| Compound | Symmetry | Case | Method | Remark | net spin moment [μ_B/atom] | experiment |
|---|---|---|---|---|---|---|
| cubic scandium vanadium fluoride (ScVF6) | Fm-3m | - | OFR2 | - | 0.2 | - |
| TaMn2S6 | C2/m | - | HSE12 | - | 0.7 | - |
| rhombohedral vanadium lead oxide (VPbO2) | R-3m | +1% strain applied along the [1-100] axis | r2SCAN | - | 0.5 | - |
| rhombohedral NiSc2SiO6 | R-3 | - | HSE06 | - | 0.2 | - |
| rhombohedral strontium iron copper oxide (Sr2FeCuO6) | R-3 | - | rev-vdW-DF2 | - | 0.3 | - |
| orthorhombic Fe4SbAs | Imma | - | HSE06 | - | 2.0 | - |
| tetragonal yttrium copper manganese germanide (YCuMnGe2) | I-4m2 | +1.5% strain along the [110] axis, no transverse cell relaxation | r²SCAN+rVV10 | - | 0.7 | - |
| rhombohedral SbCrO3 | R3c | - | HISS | doubtful | 0.0 | - |
| FeSb2 | I4/mcm | - | r²SCAN+rVV10 | - | 0.9 | - |
| monoclinic magnesium vanadium chloride (MgV2Cl6) | C2/m | - | rVV10 | not the ground state | 0.7 | - |
| trigonal ruthenium cobalt lead oxide (RuCoPbO6) | P312 | at 2 GPa | LDA+U | - | 0.1 | - |
| wolframite-type NiMoO4 | P2/c | +2.4% strain along the [100] axis, no transverse cell relaxation | PBEsol | not the ground state | 0.3 | - |
| tetragonal Mn-Ag compound MnAg2 | P4/nmm | in the TiAg2 lattice | PBEsol | - | 1.2 | - |
| LaMn2Ge2 | Fmmm | - | r²SCAN+rVV10 | - | 1.6 | LaMn2Ge2 (I4/mmm): net moment 0.624 μB/atom (roughly, the net moment of a noncollinear order, at 10 K, by SQUID magnetometry, on a single crystal) |
| cubic Pt-Ni compound PtNi7 | Fm-3m | - | HSE06 | - | 0.9 | - |
| GeVTe3 | R-3 | - | HSE06 | - | 0.4 | - |
| cubic Fe-Co-Pb compound Fe2CoPb | F-43m | - | LDA | - | 1.6 | - |
| monoclinic molybdenum tin oxide (MoSnO2) | C2/m | - | MS0 | - | 0.0 | - |
| orthorhombic platinum manganese boride (PtMn3B2) | Fmm2 | - | r²SCAN-L | - | 1.4 | - |
| ZrMn3CoCu | R3m | - | LDA | - | 0.0 | - |
| orthorhombic Ti-Au compound TiAu5 | Cmmm | - | r2SCAN | - | 0.2 | - |
| triclinic titanium gold chloride (TiAuCl6) | P-1 | in the ZrAuCl6 lattice | MS0 | - | 0.1 | - |
| tetragonal niobium vanadium fluoride (NbVF6) | I4/mmm | - | v2-sregTM | - | 0.0 | - |
| CoPt | R-3m | on the lattice of RhPt | PBEsol | - | 1.1 | unstrained CoPt (CuAu type, P4/mmm): saturation moment per atom 1 μB (0 K, ordered state) |